First-principles data

Crystal  Space group  lab value  Functional  Remark  Result
Ruddlesden-Popper Sr2TiO4  -  -  r2SCAN  -  calculated E_g^dir 2.60 eV
Cu2 S1 Se2 Zr1  C2/m  -  HSE06  -  calculated E_g^dir 1.43 eV; calculated electronic band gap E_g with SOC included 1.15 eV
BaAg2SiTe4  I222  -  HSE06  -  calculated E_g^dir 0.39 eV; calculated electronic band gap E_g with SOC included 0.44 eV
KYRuH6  F-43m  -  HSE06  -  calculated E_g^dir 3.74 eV
STAS (Sr3Al3TaSi2O14)  -  -  HSE06  -  calculated E_g^dir 6.46 eV; calculated electronic band gap E_g with SOC included 6.37 eV
ordered In0.5Ga0.5N  Pmc2_1  In0.5Ga0.5N (alloy, wurtzite, P63mc): band gap = 1.75 eV (film, 295 K, optical absorption)  HSE06  -  calculated E_g^dir 1.59 eV
Ba3Mg8Sb(PO4)8  P-1  -  r2SCAN0  -  calculated E_g^dir 4.90 eV; mass per unit volume 3.37 g/cm3; decomposition energy ΔE_d (compound minus competing phases) 45 meV per atom
Al1 Li5 O8 Si2  P2_1  -  HSE06  -  calculated E_g^dir 6.57 eV
yttrium tantalum oxide Y7Ta3O18  P-1  -  HSE06  -  calculated E_g^dir 4.72 eV
lithium barium yttrium telluride LiBaYTe3  Cmcm  -  HSE06  -  calculated E_g^dir 1.78 eV; calculated electronic band gap E_g with SOC included 1.28 eV
C6 Co1 F26 Ir1 O6 Sb4  P1  -  HSE06  -  calculated E_g^dir 4.13 eV
PrVO3  Pnma  -  HSE06  4f levels left out  calculated E_g^dir 2.75 eV
Ca2 O1 Te1  P4/nmm  -  HSE06  -  calculated E_g^dir 2.73 eV
Ag2ZnSiS4  Pc  optical gap = 3.28 eV  HSE06  -  calculated E_g^dir 3.07 eV
SrSn2O3  Pcca  -  HSE06  -  calculated E_g^dir 3.25 eV; calculated electronic band gap E_g with SOC included 3.00 eV
beryllium gallium sulfide BeGa2S4  I-42m  -  HSE06  -  calculated E_g^dir 3.43 eV
C2 Cs1 N5  C2/c  -  HSE06  -  calculated E_g^dir 5.59 eV
Al1 La1 O6 Te1  P-31c  -  HSE06  -  calculated E_g^dir 5.96 eV; mass per unit volume 5.58 g/cm3; decomposition energy ΔE_d (compound minus competing phases) -37 meV per atom
Cd1 In4 Sb4 Se1  Cm  -  HSE06+D3  -  calculated E_g^dir 0.66 eV; calculated electronic band gap E_g with SOC included 0.45 eV; mass per unit volume 5.85 g/cm3; decomposition energy ΔE_d (compound minus competing phases) 28 meV per atom
BaCaSn  Pnma  -  HSE06  -  calculated E_g^dir 0.69 eV
Ag2 Hg1 S2 Se2 Sn1  C2  -  HSE06  -  calculated E_g^dir 0.70 eV; mass per unit volume 5.92 g/cm3; decomposition energy ΔE_d (compound minus competing phases) 6 meV per atom
ferropseudobrookite (FeTi2O5)  -  -  HSE06  -  calculated E_g^dir 1.82 eV
ordered Hg0.4Cd0.6Se0.2S0.8  I-4m2  -  HSE06  -  calculated E_g^dir 1.04 eV
Al5 As3 Se3  Cm  -  HSE06  -  calculated E_g^dir 2.16 eV; calculated electronic band gap E_g with SOC included 2.13 eV